First-principles data

hexagonal NaCaLuH$_6$ (P$\bar{6}$) by r2SCAN + SOC => energy separation of the spin-split valence bands 0.00 meV, valence-band spin-splitting coefficient α 0.05 eV Å, energy separation of the spin-split conduction bands 29 meV
tetragonal ThPSe (P4/nmm) by r2SCAN => centroid of the occupied Se 4p PDOS (E$_F$ = 0) -3.92 eV
orthorhombic Mo$_3$Cr (Cmmm) by r2SCAN => nearest-neighbour bond length d(Mo–Cr) 2.66 Å, shortest Mo–Mo bond length 2.69 Å
Heusler InCu2Ce by r2SCAN => shear modulus 37.7 GPa, Young's modulus (Y) 97.7 GPa, lateral contraction ratio ν 0.30, ρ$_{calc}$ 8.28 g cm⁻³, bulk modulus of elasticity 79.5 GPa, A^U 0.07 [experiment: bulk modulus 97 GPa (295 K, powder X-ray diffraction under pressure)]
monoclinic TiCu$_2$Au$_2$ (C2/m) by r2SCAN => main component V$_{zz}$ of the EFG tensor at Ti 2.80 ×10²¹ V/m², quadrupole asymmetry parameter for titanium 0.76, modulus of the titanium nuclear quadrupole coupling e²Qq/h 16.7 MHz, highest ν$_{NQR}$(Ti) 3.36 MHz, main component V$_{zz}$ of the EFG tensor at Cu -2.24 ×10²¹ V/m², quadrupole asymmetry parameter for copper 0.47
Ba2Ni2Al (C2/c) by r2SCAN => modulus of the nickel nuclear quadrupole coupling e²Qq/h 7.05 MHz, highest ν$_{NQR}$(Ni) 3.58 MHz, main component V$_{zz}$ of the EFG tensor at Al -2.04 ×10²¹ V/m², quadrupole asymmetry parameter for aluminum 0.32, modulus of the aluminum nuclear quadrupole coupling e²Qq/h 7.25 MHz, highest ν$_{NQR}$(Al) 2.13 MHz
Na2U2ZrS6 (C2/m) by r2SCAN => site-projected magnetic moment of U 2.39 μ_B, site-projected magnetic moment of Zr 0.25 μ_B
orthorhombic Rb$_2$RhS$_2$ (Immm) by HSE06 => size of the largest magnetic moment inside any rhodium atomic sphere 0.64 μ_B
orthorhombic La$_2$InSi (Amm2) by r2SCAN => elastic stiffness constant C$_{44}$ 31.7 GPa, elastic stiffness constant C$_{55}$ 37.0 GPa, elastic stiffness constant C$_{66}$ 47.9 GPa
rhombohedral Y$_2$Mg$_2$Cu$_{15}$ (R$\bar{3}$m) by r2SCAN => mean Y Bader volume 15.3 Å^3, mean Mg Bader volume 5.9 Å^3, mean Cu Bader volume 15.0 Å^3
monoclinic C$_{12}$H$_6$N$_{18}$ORb$_2$ (C2/c) by r2SCAN+rVV10 shifted to the HSE06 gap => absorption threshold for vertical transitions at α = 1 μm⁻¹ 4.68 eV, calculated optical absorption onset relative to E$_g$ 0.00 eV, absorption threshold for vertical transitions at α = 10 μm⁻¹ 4.69 eV, absorption coefficient at 589 nm from direct transitions 0.00 per μm, theoretical maximum power conversion efficiency of a 0.5 μm thick solar cell from direct absorption 0.0 %
Ta5Mo3 (P2/m) by r2SCAN => imaginary dielectric function ε$_2$ (interband only) at 0.5 eV 79, imaginary dielectric function ε$_2$ (interband only) at 0.75 eV 46, imaginary dielectric function ε$_2$ (interband only) at 1 eV 36, imaginary dielectric function ε$_2$ (interband only) at 1.25 eV 34, imaginary dielectric function ε$_2$ (interband only) at 1.5 eV 26, imaginary dielectric function ε$_2$ (interband only) at 2 eV 22
orthorhombic LiI·H$_2$O (Pmma) by r2SCAN+rVV10 => O 2p orbital occupancy per atom 5.1, centroid of the occupied O 2p PDOS (E$_{VBM}$ = 0) -5.81 eV, H 1s orbital occupancy per atom 0.4, centroid of the occupied H 1s PDOS (E$_{VBM}$ = 0) -8.25 eV, I 5p orbital occupancy per atom 5.7, centroid of the occupied I 5p PDOS (E$_{VBM}$ = 0) -1.18 eV
Gd3(SeO3)4F (P63mc) by r2SCAN => O 2p orbital occupancy per atom 4.9, centroid of the occupied O 2p PDOS (E$_{VBM}$ = 0) -2.37 eV, F 2p orbital occupancy per atom 5.6, centroid of the occupied F 2p PDOS (E$_{VBM}$ = 0) -3.73 eV
LaCeSiCl2 (P3m1, No. 156) by r2SCAN+rVV10 shifted to the HSE06 gap => calculated optical absorption onset relative to E$_g$ 0.19 eV, absorption threshold for vertical transitions at α = 10 μm⁻¹ 1.22 eV, absorption coefficient at 589 nm from direct transitions 27 per μm, theoretical maximum power conversion efficiency of a 0.5 μm thick solar cell from direct absorption 19.0 %
triclinic C$_7$H$_{13}$Cl$_2$Mo$_2$NO$_6$ (P$\bar{1}$) by r2SCAN+rVV10 => hole effective mass at 12° from [111] 21 m_e
LaCoAsN (P4/nmm) by r2SCAN => mean La Bader volume 19.8 Å^3, mean Co Bader volume 12.4 Å^3, mean As Bader volume 16.0 Å^3, mean N Bader volume 15.0 Å^3
RhCuGa6 (Cmmm) by r2SCAN => DOS(E$_F$) 0.39 per eV per atom
triclinic ZrN$_2$I$_4$ (P$\bar{1}$) by HSE06 => calculated minimum vertical gap between the valence and conduction bands 1.12 eV, calculated band gap with SOC 0.91 eV, calculated minimum direct band gap with spin-orbit coupling 0.91 eV
cubic Sr$_4$As$_3$ (I$\bar{4}$3d) by r2SCAN+rVV10 => mean Sr Bader volume 20.4 Å^3, mean As Bader volume 42.4 Å^3
orthorhombic Mg$_3$TiO$_2$(BO$_3$)$_2$ (Pmc2$_1$) by r2SCAN => linear pressure coefficient of E$_g$ -3.3 meV/GPa, calculated band gap volume deformation potential 0.48 eV, calculated dE_g^dir/d ln V 0.61 eV, bulk modulus of elasticity 147 GPa
Sr2OIBr (C2/m, No. 12) by r2SCAN+rVV10 => calculated minimum direct band gap with spin-orbit coupling 3.99 eV
monoclinic Ba$_2$AgIn$_3$ (Cm) by r2SCAN => unscreened plasma frequency 2.80 eV, square root of the mean-square Fermi velocity 3.90 ×10⁵ m/s, electrical resistivity times electron MFP 28.8 ×10⁻¹⁶ Ω m², minimum plasma frequency 2.19 eV, largest intraband plasma frequency 3.34 eV, ρλ product along the best axis 20.5 ×10⁻¹⁶ Ω m²
bixbyite-type Al$_2$O$_3$ by r2SCAN shifted to the HSE06 gap => static index of refraction (electronic only) 1.70, high-frequency dielectric constant ε$_∞$ 2.91, index of refraction at 589 nm 1.72, reciprocal dispersive power 87, absorption threshold for vertical transitions at α = 1 μm⁻¹ 7.36 eV, calculated optical absorption onset relative to E$_g$ 0.04 eV [experiment: Al2O3 (amorphous): electronic permittivity 3.2; Al2O3 (rhombohedral, R-3c): refractive index 1.75 (293 K)]
tetragonal HfRu$_3$Al$_2$ (P4/mmm) by r2SCAN => average Bader charge of Hf 1.58 e, average Bader charge of Ru -1.79 e, average Bader charge of Al 1.90 e
tetragonal LaZrIn$_6$ (P4/mmm) by r2SCAN => reflectance (λ = 450 nm) 62 %, reflectance (λ = 550 nm) 67 %, reflectance (λ = 633 nm) 65 %, reflectance (λ = 650 nm) 65 %
Ti4Sn2CO (P-3m1) by r2SCAN => real permittivity ε′ at 633 nm -0.51, absorptive part ε$_2$ of the complex permittivity for 633 nm light 16
monoclinic SrGeVO$_5$ (C2/c) by r2SCAN+U => Pugh's ductility index (B/G) 3.24, P-wave velocity V$_P$ 6.16 km/s, transverse acoustic velocity 2.88 km/s, mean acoustic wave velocity 3.24 km/s, Θ$_D$ 416 K, minimum lattice thermal conductivity 1.2 W m⁻¹ K⁻¹
Rb3NaCo2Cl8 (P-3m1, #164) by HSE06 => calculated band-gap energy 4.57 eV
Rb2TeS (Pnma) by r2SCAN + SOC => energy separation of the spin-split valence bands 0.00 meV, valence-band spin-splitting coefficient α 0.00 eV Å, energy separation of the spin-split conduction bands 0.00 meV, coefficient α of the linear-in-k spin splitting in the conduction band 0.00 eV Å
monoclinic Ca$_2$Ga$_3$Sn (Cm) by r2SCAN => mean Ca Bader volume 14.9 Å^3, mean Ga Bader volume 24.9 Å^3, mean Sn Bader volume 32.9 Å^3
triclinic Bi$_2$AuF$_{12}$ (P$\bar{1}$) by r2SCAN+rVV10 => calculated minimum vertical gap between the valence and conduction bands 1.01 eV, calculated band gap with SOC 0.84 eV